First-principles data

Crystal  Symmetry  System  experiment  Theory  Remark  Result
Mg$_{4}$Ge$_{2}$SnSiN$_{8}$  #5  -  -  SCAN  -  hole effective mass m$_{h}$* harmonically averaged over directions 0.704 mₑ
Cd$_{3}$MgZn$_{2}$Se$_{5}$Te  #8  -  -  GGA-PBEsol  -  hole effective mass m$_{h}$* harmonically averaged over directions 0.216 mₑ; Cd$_{3}$Zn$_{3}$Se$_{5}$Te–Cd$_{3}$Mg$_{3}$Se$_{5}$Te mixing energy (Cm endmembers as reference) -8.318 meV per atom
trigonal RbLi2AcBi2  P-3m1  -  -  GGA-PBEsol  -  hole effective mass m$_{h}$* harmonically averaged over directions 0.180 mₑ; Voigt–Reuss–Hill shear modulus 17.77 GPa; Young's modulus (Voigt–Reuss–Hill average) 42.37 GPa; elastic stiffness coefficient c$_{11}$ 60.09 GPa; elastic stiffness coefficient c$_{12}$ 5.66 GPa
Ba$_{2}$SrAl$_{2}$As$_{4}$  #12  -  -  GAM  doubtful  hole effective mass m$_{h}$* harmonically averaged over directions 0.590 mₑ
InAl$_{3}$O$_{6}$  #8  -  -  mBJ  doubtful  hole effective mass m$_{h}$* harmonically averaged over directions 2.277 mₑ
ZnP$_{2}$ (zinc diphosphide)  #33  -  ZnP2 (P21/c): hole mass 4.27 m_e (along a, exciton reflectivity and transmission spectra)  WC  doubtful  hole effective mass m$_{h}$* harmonically averaged over directions 0.400 mₑ
Cs$_{2}$I$_{3}$BrF$_{2}$  #107  -  -  GGA-PBEsol  -  hole effective mass m$_{h}$* harmonically averaged over directions 1.376 mₑ; max. Γ phonon freq. (computed cell) 304.4 1/cm; CsI$_{2}$F–CsBr$_{2}$F mixing energy (P4/mmm endmembers as reference) -18.02 meV per atom
Pb$_{2}$Ti$_{4}$O$_{9}$ClF  #8  -  -  GGA-PBEsol  doubtful  hole effective mass m$_{h}$* harmonically averaged over directions 3.636 mₑ
ZnTa$_{2}$O$_{6}$ (zinc tantalate)  #12  -  -  r²SCAN  doubtful  hole effective mass m$_{h}$* harmonically averaged over directions 1.869 mₑ
HfSn$_{2}$S$_{4}$Se$_{2}$  #12  ultrathin sheet, layer count 3  -  r2SCAN+rVV10  -  hole effective mass m$_{h}$* harmonically averaged over directions 0.256 mₑ
Zn$_{5}$CdS$_{5}$Se  #3  -  -  r²SCAN  -  hole effective mass m$_{h}$* harmonically averaged over directions 0.380 mₑ; Voigt–Reuss–Hill shear modulus 30.45 GPa; Young's modulus (Voigt–Reuss–Hill average) 80.16 GPa; Zn$_{6}$S$_{5}$Se–Cd$_{6}$S$_{5}$Se mixing energy (C222 endmembers as reference) 9.851 meV per atom; Poisson's ratio (Voigt–Reuss–Hill average) 0.316; polycrystalline longitudinal sound velocity 5.029 km s⁻¹
BiNO$_{4}$  #39  -  -  SG4  -  hole effective mass m$_{h}$* harmonically averaged over directions 3.021 mₑ
BeZnSn2As4  I-4  -  -  LDA  doubtful: the gap is so narrow that the bands may be inverted  hole effective mass m$_{h}$* harmonically averaged over directions 0.058 mₑ
TeSe2  C2/m  sheet, 1 layer  -  LDA  -  hole effective mass m$_{h}$* harmonically averaged over directions 0.504 mₑ
Cu$_{2}$MoSe$_{4}$  #121  ultrathin sheet, 1 monolayer  -  r2SCAN+rVV10  -  hole effective mass m$_{h}$* harmonically averaged over directions 0.448 mₑ
cubic RbK2P  Fm-3m  -  -  GGA-PBEsol  doubtful  hole effective mass m$_{h}$* harmonically averaged over directions 1.014 mₑ
thortveitite-type cadmium pyrovanadate  -  -  -  r2SCAN+D3(BJ)  -  hole effective mass m$_{h}$* harmonically averaged over directions 2.031 mₑ
HfS$_{2}$ (hafnium disulphide)  #166  -  -  r2SCAN+rVV10  -  hole effective mass m$_{h}$* harmonically averaged over directions 0.798 mₑ
CaSb2O4  C2/m  sheet, 1 layer  -  rVV10  -  hole effective mass m$_{h}$* harmonically averaged over directions 1.075 mₑ
KHI$_{2}$  #140  -  -  r2SCAN-L  -  hole effective mass m$_{h}$* harmonically averaged over directions 0.840 mₑ
SrV$_{2}$O$_{6}$ (strontium metavanadate)  #12  -  -  HSE  -  hole effective mass m$_{h}$* harmonically averaged over directions 1.609 mₑ
SnGe$_{4}$S$_{3}$Te$_{2}$  #160  -  -  GGA-PBEsol  doubtful: the gap is so narrow that the bands may be inverted  hole effective mass m$_{h}$* harmonically averaged over directions 0.198 mₑ
Mg4HfZrTi2O12  R3  -  -  GGA-PBEsol  -  hole effective mass m$_{h}$* harmonically averaged over directions 3.529 mₑ; Mg$_{2}$ZrTiO$_{6}$–Mg$_{2}$HfTiO$_{6}$ mixing energy (R3 endmembers as reference) 0.557 meV per atom
CdI2-type silicon(IV) sulfide  -  -  -  LDA  -  hole effective mass m$_{h}$* harmonically averaged over directions 0.469 mₑ
SbSeCl  P21/m  sheet, 1 layer  -  EV93  -  hole effective mass m$_{h}$* harmonically averaged over directions 0.961 mₑ
RbMgIrCl6  P312  -  -  r²SCAN  doubtful  hole effective mass m$_{h}$* harmonically averaged over directions 3.565 mₑ
BeCdSe$_{2}$  #31  -  -  mTASK  doubtful  hole effective mass m$_{h}$* harmonically averaged over directions 0.751 mₑ
Ca2V2O7  C2/m  -  -  GGA-PBEsol  doubtful  hole effective mass m$_{h}$* harmonically averaged over directions 3.855 mₑ
Sn$_{2}$InSbSe$_{5}$  #36  -  -  r2SCAN+rVV10  doubtful  hole effective mass m$_{h}$* harmonically averaged over directions 0.415 mₑ
KTlI$_{2}$  #12  -  -  TPSS  -  hole effective mass m$_{h}$* harmonically averaged over directions 1.315 mₑ
Ba$_{2}$Zn$_{4}$SiGe$_{3}$O$_{14}$  #6  -  -  r²SCAN  doubtful  hole effective mass m$_{h}$* harmonically averaged over directions 2.915 mₑ
SnGe$_{4}$SSe$_{4}$  #160  -  -  GGA-PBEsol  -  hole effective mass m$_{h}$* harmonically averaged over directions 0.239 mₑ